First-principles data

Experiment gives unstrained Pb2FeTaO6 (alloy, R3m) an ordered moment of 3.08 μB (for Fe, 10 K, neutron powder diffraction). Pb<sub>2</sub>FeTaO<sub>6</sub> (P4/mmm, No. 123) (ε<sub>biax</sub> = -1.2% in the (110) plane) was studied in OFR2 (remark: not the ground state), where its mean density of states in a window of roughly ±0.2 eV centred on E<sub>F</sub> equals 0.266 states/eV per atom, its spin polarization near E<sub>F</sub> equals -49.33 % and its highest spin moment of any atom equals 3.546 Bohr magnetons.
Within TASK, NaLi<sub>2</sub>CrO<sub>4</sub> (I-42m, No. 121) (under 7.5 GPa pressure) is found to have a calculated energy gap of 0.00 eV.
Within PET-OMat-S (machine-learned potential), ordered InP<sub>0.2</sub>Sb<sub>0.8</sub> (R3m, No. 160) (remark: without LO-TO splitting) is found to have a highest phonon wavenumber at q = 0 (without LO–TO splitting) of 280 cm-1.
Sc4Ni6SiGe (P-3m1) (+1.6% uniaxial strain along [11-20]) was studied in PBEsol, where its volume equals 13.8 A^3/atom.
Ni<sub>4</sub>BSi (P4/mmm, No. 123) was studied in optB88-vdW, where its enthalpy of formation equals -0.26 eV/atom.
FeCo<sub>4</sub>Ni<sub>3</sub> (Pmm2, No. 25) was studied in PBEsol, where its bulk modulus B<sub>0</sub> equals 233 GPa.
Ti2FeIr2CuGa2 (P-4m2) was studied in AM05, where its net magnetization equals 0.11 Bohr magnetons per atom.
MgLaNO (Pca21) was studied in PBEsol, where its bulk modulus B<sub>0</sub> equals 97 GPa.
Within HSE06, ScZn3AlO6 (R3m) (-1.5% biaxial strain in the (11-20) plane) is found to have a c lattice constant of 40.61 Å, a mass per unit volume of 4.945 g/cm³, an average nearest-neighbor distance of 1.934 Å, a shortest O–X distance (X in the first shell) of 1.857 Å, a distance from oxygen to the furthest atom in its first coordination sphere of 2.133 Å and an ε<sub>zz</sub> (z normal to the (11-20) plane) of 1.500 %.
La<sub>2</sub>Ru<sub>2</sub>CPb<sub>2</sub> (C2/m, No. 12) (under 2 GPa pressure) was studied in PBEsol, where its volume equals 21.7 A^3/atom.
Ti<sub>2</sub>BN (Cmcm, No. 63) (uniaxial [010] strain of +1.5%) was studied in r²SCAN, where its distance from titanium to the furthest atom in its first coordination sphere equals 2.170 Å and its mean transverse strain ε<sub>trans</sub> equals -0.376 %.
Within PBEsol, KSmSe<sub>2</sub> (R-3m, No. 166) is found to have a volume of 29.6 A^3/atom.